First-principles data

MgCdS2 (Pna21, orthorhombic), (0 1 0) surface plane, 4.1 Å film
functional: HSE12
EA: 3.04 eV

HfNbCSn (P-3m1, trigonal), (11-20) surface plane, 4.9 Å film
functional: r2SCAN+SOC
remark: doubtful: it includes the strain energy of another functional's geometry
surface energy per unit area: 2.11 J/m^2

Ni6Cu4Sn3Bi (Cm), Sb substituting for Sn (8-fold site), 1 in 9
functional: r2SCAN
energy of substitution: -0.09 eV

1T-NbS2 (P-3m1), O substituting for S, 1 in 18
functional: LDA
remark: doubtful: it includes the strain energy of another functional's geometry
energy of substitution: -2.09 eV

scheelite-type LuVO4 (I41/a)
functional: revPBE0
calculated max. energy gap near E_F: 5.119 eV
calculated occupied-unoccupied gap: 5.119 eV
observed: LuVO4 (I41/amd): band gap 3.87 eV (luminescence excitation spectra)

MgFe3C (Pm-3m, cubic)
functional: PBEsol
a: 3.771 Å

Sr5Ga9 (R-3m, rhombohedral), potassium dopant on a strontium site (16-fold site), 1 in 10
functional: r2SCAN
a: 5.785 Å
unit-cell edge length c: 34.64 Å
mean distance between the dopant and its 16 nearest neighbours: 3.399 Å
lattice volume change on a per-atom basis: 0.260 %

Hf6CuTe2, (10-10) film, about 13 Å thick (on the ordered crystal's own axes), with Zr for the outermost Hf
functional: PBEsol
remark: doubtful: the cells may be in different spin or electronic states, so their differences needn't come from the stated change
density of states within about 0.2 eV of the Fermi energy: 0.848 states/eV per atom